DFT results

With r²SCAN, we obtain for Cd4MgSe2Te3 in R3m an atomic volume of 32.2 A^3/atom.

With PBEsol, we obtain for Hf2TiN3 in Immm an atomic volume of 10.8 A^3/atom.

Calculations on spinel nickel germanate (at a pressure of 4 GPa) with PET-OMat-S (machine-learned potential) yield an atomic volume of 10.0 A^3/atom.

With PET-MAD-S 1.6 (machine-learned potential), we obtain for ordered Ba0.25Ca0.75Se in P4/mmm (at a pressure of 2 GPa) an atomic volume of 28.0 A^3/atom.

Calculations on SrScSn in P4/nmm with r²SCAN yield an atomic volume of 31.6 A^3/atom.

With optB88-vdW, we obtain for Ti2Pd in Fmmm an atomic volume of 16.1 A^3/atom. In the lab, Ti2Pd (I4/mmm) shows a volume of 16.00 Å³/atom (diffraction).

Calculations on pyrite-type SiN2 with r2SCAN+D3(BJ) yield an atomic volume of 7.2 A^3/atom.

With PBEsol, we obtain for La2Co5NiCu4 in Cmmm an atomic volume of 14.2 A^3/atom.